Calculated properties

SnPtSe4 (P2/m), sheet, 2 layers; rev-vdW-DF2; E_vac − E_CBM: 4.82 eV
diamond cubic Si (Fd-3m), (110) surface, 7.7 Å film, hydrogen-capped; WC; E_vac − E_CBM: 3.64 eV
Sc2CSe (R3m), (11-20) surface, 5.7 Å film; DFT-r2SCAN; calculated band-gap energy: 1.01 eV
K2PdCl4 (P4/mmm), Sr substituting for K, 1 in 8; DFT-PBEsol (remark: doubtful); cell spin magnetic moment: 0.369 Bohr magnetons; maximum site-projected spin moment: 0.051 Bohr magnetons
thortveitite (Sc2Si2O7); DFT-PBE; mean interatomic distance between scandium and its 6 nearest neighbouring atoms: 2.139 Å
trigonal Sn2GeSe6 (P-31m, #162), freestanding sheet, 1 ML; r2SCAN+rVV10; E_vac − E_CBM: 5.41 eV
trigonal Si2CGe (P3m1, #156), substitutional B on the C site (site 2 of 2), doped with 25% boron; GFN1-xTB (tight binding); density of states within about 0.4 eV of the Fermi energy: 0.156 states/eV per atom
trigonal LaLuO3 (P3m1, #156), (11-20) slab, t_film = 5.6 Å; MACE-MPA-0+D3(BJ) (machine-learned potential); surface energy: 1.45 J/m²
monoclinic TaW2Mo (C2/c, #15); PET-OMat-S (machine-learned potential); atomic volume: 16.5 Å3/atom
cubic Li (Im-3m, #229), neutral H in an interstitial position, 54-atom supercell, referenced to the pure elements; DFT-PBEsol; E_form: -0.61 eV
rocksalt ZrN, (001) slab, t_film = 4.6 Å; DFT-PBEsol; surface energy: 1.64 J/m²
orthorhombic Ge2SSe (Pmc21, #26), freestanding sheet, 2 monolayers; optB88-vdW (remark: doubtful); ionization potential: 5.03 eV; vs experiment: Ge2SSe (alloy, Pnma): ionisation energy = 5.6 eV (XPS)
As (Cmce), Ge substituting for As, 1 in 24; PBE+D3(BJ); density of states within about 0.4 eV of the Fermi energy: 0.174 states/eV per atom
hexagonal HfZr2NbN4 (P-6m2, #187), substitutional B on the N site (next to 3 Nb and 3 Zr), 1-in-16 replacement; DFT-PBE; density of states within about 0.4 eV of the Fermi energy: 0.294 states/eV per atom
HfTiN2 (P-6m2); SevenNet-0 (machine-learned potential); lowest Γ-point phonon frequency excluding acoustic modes (imaginary reported as negative): 162.6 cm-1
trigonal Si3CSn2 (P3m1, #156), neutral C-on-Si antisite defect (next to 1 C), 24-site supercell; DFT-PBEsol; maximum atomic displacement in the host lattice: 0.337 Å